First-principles data

With PBE, we obtain for B2 VRu (+2% biaxial strain in the (001) plane) an electronic density of states near the Fermi level (within about 0.2 eV) of 1.688 states/eV per atom, a mean Fermi velocity ⟨v_F⟩ of 2.818 10⁵ m/s, a total energy per atom referenced to zero strain of 8.942 meV per atom and an average in-plane normal stress (+ tensile, − compressive) of 4.705 GPa. With PBEsol, we obtain for PtRu3 (No. 166) an electronic density of states near the Fermi level (within about 0.2 eV) of 1.000 states/eV per atom and a mean Fermi velocity ⟨v_F⟩ of 5.166 10⁵ m/s. With vdW-DF-C09, we obtain for NiCu3Al4 (No. 123) (+1.5% biaxial strain in the (110) plane, other dimensions held) an electronic density of states near the Fermi level (within about 0.2 eV) of 0.247 states/eV per atom. With PBEsol, we obtain for Pb5Sb (R32) an electronic density of states near the Fermi level (within about 0.2 eV) of 0.482 states/eV per atom. Calculations on NbWSe2Te2 (No. 156) (+3.6% uniaxial strain along [1-100]) with LDA yield an electronic density of states near the Fermi level (within about 0.2 eV) of 0.552 states/eV per atom. In the lab, ScFeGe (P-62m) shows an ordered moment of 0.53 μB (for Fe, at 4 K, by neutron diffraction, on a single crystal). Calculations on ScFeGe (No. 189) (+1% biaxial strain in the (10-10) plane) with LDA yield an electronic density of states near the Fermi level (within about 0.2 eV) of 1.132 states/eV per atom, a spin polarization near E_F of -51.62 % and a maximum local spin moment of 1.735 μ_B. Measurements on In (I4/mmm) find a shear modulus of 3.68 GPa (A6), a Young's modulus of 10.6 GPa (body-centred tetragonal, 293 K), a C11 of 45.35 GPa (tetragonal, single crystal, 300 K, adiabatic), a C12 of 40 GPa (single crystal) and a C13 of 41.51 GPa (bct, single crystal, 300 K). Calculations on In (No. 139) with WC yield an electronic density of states near the Fermi level (within about 0.2 eV) of 0.470 states/eV per atom, a VRH shear modulus G of 3.19 GPa, a Young's modulus (Voigt–Reuss–Hill average) of 9.34 GPa, an elastic modulus C11 of 43.09 GPa, an elastic modulus C12 of 42.56 GPa and an elastic modulus C13 of 42.51 GPa. Calculations on VO2 (No. 225) with revPBE yield an electronic density of states near the Fermi level (within about 0.2 eV) of 0.713 states/eV per atom, a mean Fermi velocity ⟨v_F⟩ of 1.363 10⁵ m/s, a spin polarization near E_F of 100 % and a maximum local spin moment of 1.126 μ_B. With PBE, we obtain for ZrVC2 (No. 166) an electronic density of states near the Fermi level (within about 0.2 eV) of 0.458 states/eV per atom and a mean Fermi velocity ⟨v_F⟩ of 3.918 10⁵ m/s. Calculations on TaZrCN (P3m1) (-1.2% uniaxial strain along [1-100]) with r²SCAN+D3(BJ)-ATM yield an electronic density of states near the Fermi level (within about 0.2 eV) of 0.670 states/eV per atom, a mean Fermi velocity ⟨v_F⟩ of 2.978 10⁵ m/s, a total energy per atom referenced to zero strain of 2.182 meV per atom and a uniaxial tensile stress (negative in compression) of -5.026 GPa. With PBE, we obtain for BaPCl (I4mm) (on the lattice of CaPCl) (remark: doubtful) an electronic density of states near the Fermi level (within about 0.2 eV) of 0.120 states/eV per atom. Calculations on Mo3Re (P4/mmm) with PBEsol yield an electronic density of states near the Fermi level (within about 0.2 eV) of 0.826 states/eV per atom and a mean Fermi velocity ⟨v_F⟩ of 5.367 10⁵ m/s. Calculations on Ta2N (No. 141) with PBEsol yield an electronic density of states near the Fermi level (within about 0.2 eV) of 0.393 states/eV per atom. Calculations on Hf2WMoN4 (No. 12) (-1.2% uniaxial strain along [010]) with PBEsol yield an electronic density of states near the Fermi level (within about 0.2 eV) of 0.235 states/eV per atom, a total energy per atom referenced to zero strain of 2.033 meV per atom and a uniaxial tensile stress (negative in compression) of -5.078 GPa. Calculations on ordered Ge0.5Si1.5C3 (No. 8) (-2.4% biaxial strain in the (010) plane) with r²SCAN+D3(BJ) yield an electronic density of states near the Fermi level (within about 0.2 eV) of 0.061 states/eV per atom. Calculations on NiCu (No. 187) with PBEsol (remark: doubtful) yield an electronic density of states near the Fermi level (within about 0.2 eV) of 0.835 states/eV per atom. Calculations on Co2Rh (I4/mcm) with vdW-DF-C09 yield an electronic density of states near the Fermi level (within about 0.2 eV) of 1.294 states/eV per atom, a spin polarization near E_F of -33.89 % and a maximum local spin moment of 1.712 μ_B. Calculations on Ba2TiMnO6 (No. 123) with LDA (remark: not the ground state) yield an electronic density of states near the Fermi level (within about 0.2 eV) of 0.183 states/eV per atom, a spin polarization near E_F of 95.67 % and a maximum local spin moment of 2.545 μ_B. With PBE, we obtain for TaMn3Zn4 (No. 65) (+1.5% biaxial strain in the (100) plane) an electronic density of states near the Fermi level (within about 0.2 eV) of 0.608 states/eV per atom, a spin polarization near E_F of -17.19 % and a maximum local spin moment of 2.932 μ_B. With PBE, we obtain for WMoN2 (P3m1) (-0.75% biaxial strain in the (11-20) plane) an electronic density of states near the Fermi level (within about 0.2 eV) of 0.673 states/eV per atom, a total energy per atom referenced to zero strain of 1.986 meV per atom and an average in-plane normal stress (+ tensile, − compressive) of -3.467 GPa. Calculations on ZrTi3Si3Ge (No. 6) with PBEsol yield an electronic density of states near the Fermi level (within about 0.2 eV) of 0.362 states/eV per atom. Calculations on TaPtSe4 (No. 10) with LDA yield an electronic density of states near the Fermi level (within about 0.2 eV) of 0.547 states/eV per atom. Calculations on WTiSiGe (No. 25) with PBEsol yield an electronic density of states near the Fermi level (within about 0.2 eV) of 0.418 states/eV per atom. Calculations on Sr2MnFeO6 (P4/mmm) with r²SCAN+rVV10 yield an electronic density of states near the Fermi level (within about 0.2 eV) of 0.090 states/eV per atom, a spin polarization near E_F of 64.44 % and a maximum local spin moment of 3.283 μ_B. With PBEsol, we obtain for Ga4NAs2Sb (No. 25) an electronic density of states near the Fermi level (within about 0.2 eV) of 0.078 states/eV per atom. Calculations on BaMnPBi (No. 119) (on the lattice of BaMnPSb) with TPSS yield an electronic density of states near the Fermi level (within about 0.2 eV) of 0.529 states/eV per atom and a maximum local spin moment of 3.195 μ_B. With PBEsol, we obtain for ordered ZnS0.5Se0.5 (No. 166) an electronic density of states near the Fermi level (within about 0.2 eV) of 0.227 states/eV per atom and a mean Fermi velocity ⟨v_F⟩ of 4.092 10⁵ m/s. With PBE, we obtain for RuCu3 (No. 65) (on the lattice of CoCu3) (remark: doubtful) an electronic density of states near the Fermi level (within about 0.2 eV) of 0.371 states/eV per atom. With PBE, we obtain for CoPt2NiAl4 (No. 38) (+3% biaxial strain in the (001) plane) an electronic density of states near the Fermi level (within about 0.2 eV) of 0.543 states/eV per atom. Calculations on Ta3W2Al5 (No. 123) (on the lattice of Ta3W2Ru5) with revTPSS yield an electronic density of states near the Fermi level (within about 0.2 eV) of 0.811 states/eV per atom. Calculations on Hf3Zr2N5 (R-3m) (at 8 GPa) with r2SCAN yield an electronic density of states near the Fermi level (within about 0.2 eV) of 0.309 states/eV per atom. Calculations on HfZr2Ti2N5 (R3m) with PBE yield an electronic density of states near the Fermi level (within about 0.2 eV) of 0.367 states/eV per atom.